Simulation summary

- zirconium oxide Zr3O [P6322, No. 182], -0.5% biaxial strain in the (0001) plane: r2SCAN meta-GGA volume 17.9 Å³ per atom; vs experiment: unstrained Zr3O (R-3c): volume = 17.83 Å³/atom (diffraction)
- Pd-Cu-Sn compound Pd2CuSn [Pmmm, No. 47], at 4 GPa: PET-OMat-S (machine-learned potential) volume 15.4 Å³ per atom
- Al3SbO7 [R3m, No. 160]: DFT (PBEsol) volume 11.3 Å³ per atom
- Rh-Al compound Rh5Al3 [Cmmm, No. 65], +0.5% biaxial strain in the (001) plane: DFT (PBEsol) volume 13.5 Å³ per atom